| Compound | Space group | Method | Result | experiment |
|---|---|---|---|---|
| barium silver zirconium fluoride (BaAg₂ZrF₈) | P2/m | r2SCAN shifted to the HSE06 gap | refractive index in the long-wavelength limit 1.58; optical dielectric constant 2.49; real refractive index (589 nm) 1.59; zero-frequency electronic birefringence Δn(0) 0.034; Δn at 589 nm 0.035; reciprocal dispersive power 62 | - |
| potassium sodium plutonium fluoride (KNaPuF₆) | P3̄1c | r2SCAN shifted to the HSE06 gap | refractive index in the long-wavelength limit 1.41; optical dielectric constant 2.00; real refractive index (589 nm) 1.42; zero-frequency electronic birefringence Δn(0) 0.038; Δn at 589 nm 0.040; reciprocal dispersive power 75 | - |
| Rb₇H₅Se | Cmcm | r2SCAN+rVV10 shifted to the HSE06 gap | refractive index in the long-wavelength limit 1.71; optical dielectric constant 2.93; real refractive index (589 nm) 1.78; zero-frequency electronic birefringence Δn(0) 0.025; Δn at 589 nm 0.036; reciprocal dispersive power 13 | - |
| KZnB3O6 | P-1 | r2SCAN shifted to the HSE06 gap | refractive index in the long-wavelength limit 1.56; optical dielectric constant 2.43; real refractive index (589 nm) 1.57; zero-frequency electronic birefringence Δn(0) 0.099; Δn at 589 nm 0.102; reciprocal dispersive power 74 | - |
| sodium scandium titanium sulfide (Na₂ScTiS₄) | P2/m | r2SCAN shifted to the HSE06 gap | refractive index in the long-wavelength limit 2.45; optical dielectric constant 6.01; real refractive index (589 nm) 3.21; zero-frequency electronic birefringence Δn(0) 0.372; Δn at 589 nm 2.230; optical absorption edge at 1 μm⁻¹ (direct transitions only) 1.97 eV | - |
| Rb₂PuB₂O₆ | R3̄m | r2SCAN shifted to the HSE06 gap | refractive index in the long-wavelength limit 1.75; optical dielectric constant 3.05; real refractive index (589 nm) 1.78; zero-frequency electronic birefringence Δn(0) 0.127; Δn at 589 nm 0.149; reciprocal dispersive power 28 | - |
| iron protactinium sulfide (FePa₂S₆) | P2₁/c | r2SCAN shifted to the HSE06 gap | refractive index in the long-wavelength limit 3.64; optical dielectric constant 13.2; real refractive index (589 nm) 3.69; zero-frequency electronic birefringence Δn(0) 0.264; Δn at 589 nm 0.510; optical absorption edge at 1 μm⁻¹ (direct transitions only) 1.33 eV | - |
| ErGdH₂I₄ | P6̄m2 | r2SCAN+rVV10 shifted to the HSE06 gap | refractive index in the long-wavelength limit 2.24; optical dielectric constant 5.00; real refractive index (589 nm) 2.32; zero-frequency electronic birefringence Δn(0) 0.018; Δn at 589 nm 0.026; reciprocal dispersive power 22 | - |
| cesium bismuth molybdate (CsBiMo₂O₈) | P3̄ | r2SCAN shifted to the HSE06 gap | refractive index in the long-wavelength limit 1.87; optical dielectric constant 3.51; real refractive index (589 nm) 1.93; zero-frequency electronic birefringence Δn(0) 0.006; Δn at 589 nm 0.002; reciprocal dispersive power 23 | - |
| Cs2Zr(AsO4)2 | P-3 | r2SCAN shifted to the HSE06 gap | refractive index in the long-wavelength limit 1.66; optical dielectric constant 2.77; real refractive index (589 nm) 1.68; zero-frequency electronic birefringence Δn(0) 0.007; Δn at 589 nm 0.007; reciprocal dispersive power 47 | - |
| C₁₆H₁₆CdN₆O₈ | P1̄ | r2SCAN+rVV10 shifted to the HSE06 gap | refractive index in the long-wavelength limit 1.77; optical dielectric constant 3.12; real refractive index (589 nm) 1.80; zero-frequency electronic birefringence Δn(0) 0.236; Δn at 589 nm 0.260; reciprocal dispersive power 28 | - |
| GaMg₂SbN₄ | Pmn2₁ | r2SCAN shifted to the HSE06 gap | refractive index in the long-wavelength limit 2.21; optical dielectric constant 4.87; real refractive index (589 nm) 2.31; zero-frequency electronic birefringence Δn(0) 0.045; Δn at 589 nm 0.068; optical absorption edge at 1 μm⁻¹ (direct transitions only) 2.68 eV | - |
| cesium cerium indium arsenide (Cs₂CeIn₂As₄) | C2/m | r2SCAN+rVV10 shifted to the HSE06 gap | refractive index in the long-wavelength limit 3.01; optical dielectric constant 9.09; real refractive index (589 nm) 3.48; zero-frequency electronic birefringence Δn(0) 0.452; Δn at 589 nm 0.744; optical absorption edge at 1 μm⁻¹ (direct transitions only) 1.42 eV | - |
| K₂SiN₂ | Ibam | r2SCAN shifted to the HSE06 gap | refractive index in the long-wavelength limit 1.87; optical dielectric constant 3.49; real refractive index (589 nm) 1.91; zero-frequency electronic birefringence Δn(0) 0.065; Δn at 589 nm 0.070; reciprocal dispersive power 28 | - |
| HoDyGeCl₂ | P3m1 | r2SCAN+rVV10 shifted to the HSE06 gap | refractive index in the long-wavelength limit 3.47; optical dielectric constant 12.0; real refractive index (589 nm) 2.27; zero-frequency electronic birefringence Δn(0) 1.153; Δn at 589 nm 1.036; optical absorption edge at 1 μm⁻¹ (direct transitions only) 0.90 eV | - |
| Lu2Ge2O7 | P-1 | r2SCAN shifted to the HSE06 gap | refractive index in the long-wavelength limit 1.87; optical dielectric constant 3.48; real refractive index (589 nm) 1.89; zero-frequency electronic birefringence Δn(0) 0.053; Δn at 589 nm 0.055; reciprocal dispersive power 53 | - |
| half-Heusler SnAlLi | F4̄3m | r2SCAN shifted to the HSE06 gap | refractive index in the long-wavelength limit 4.00; optical dielectric constant 16.0; real refractive index (589 nm) 5.68; optical absorption edge at 1 μm⁻¹ (direct transitions only) 1.70 eV; calculated absorption threshold measured from the band-gap energy 1.24 eV; optical absorption edge at 10 μm⁻¹ (direct transitions only) 1.79 eV | - |
| zirconium diiodide (ZrI₂) | Pmn2₁ | r2SCAN+rVV10 shifted to the HSE06 gap | refractive index in the long-wavelength limit 3.42; optical dielectric constant 11.7; real refractive index (589 nm) 3.01; zero-frequency electronic birefringence Δn(0) 1.813; Δn at 589 nm 0.911; optical absorption edge at 1 μm⁻¹ (direct transitions only) 0.83 eV | - |
| MoTe2 | Cmce | r2SCAN+rVV10 shifted to the HSE06 gap | refractive index in the long-wavelength limit 3.81; optical dielectric constant 14.6; real refractive index (589 nm) 4.69; zero-frequency electronic birefringence Δn(0) 0.856; Δn at 589 nm 1.124; optical absorption edge at 1 μm⁻¹ (direct transitions only) 1.45 eV | MoTe2 (2H, P63/mmc): refractive index = 4.84 (at 1550 nm, in the basal plane, spectroscopic ellipsometry), electronic permittivity = 8.4 (along c, 77 K, derived from reflectance at 1.6 um, liquid-nitrogen temperature); MoTe2 (P63/mmc): size of the birefringence = 1.54 (roughly, negative, for light of 1,550 nm, by spectroscopic ellipsometry, on exfoliated multilayer flakes) |
| SnH₂I₂ | C2/m | r2SCAN+rVV10 shifted to the HSE06 gap | refractive index in the long-wavelength limit 2.19; optical dielectric constant 4.78; real refractive index (589 nm) 2.37; zero-frequency electronic birefringence Δn(0) 0.223; Δn at 589 nm 0.303; optical absorption edge at 1 μm⁻¹ (direct transitions only) 2.69 eV | - |
| ZrSe₂S | P2₁/m | r2SCAN+rVV10 shifted to the HSE06 gap | refractive index in the long-wavelength limit 2.99; optical dielectric constant 8.94; real refractive index (589 nm) 3.36; zero-frequency electronic birefringence Δn(0) 0.387; Δn at 589 nm 0.541; optical absorption edge at 1 μm⁻¹ (direct transitions only) 1.78 eV | - |
| silver zirconium fluoride (Ag₂ZrF₇) | C2/c | r2SCAN shifted to the HSE06 gap | refractive index in the long-wavelength limit 2.68; optical dielectric constant 7.18; real refractive index (589 nm) 1.46; zero-frequency electronic birefringence Δn(0) 2.097; Δn at 589 nm 0.862; optical absorption edge at 1 μm⁻¹ (direct transitions only) 0.91 eV | - |
| cesium thallium bromide (CsTl₃Br₄) | Cmmm | r2SCAN shifted to the HSE06 gap with spin–orbit coupling | refractive index in the long-wavelength limit 2.06; optical dielectric constant 4.22; real refractive index (589 nm) 2.17; zero-frequency electronic birefringence Δn(0) 0.007; Δn at 589 nm 0.008; reciprocal dispersive power 12 | - |
| NaAmW2O8 | I-4 | r2SCAN shifted to the HSE06 gap | refractive index in the long-wavelength limit 1.95; optical dielectric constant 3.79; real refractive index (589 nm) 1.98; zero-frequency electronic birefringence Δn(0) 0.039; Δn at 589 nm 0.043; reciprocal dispersive power 42 | - |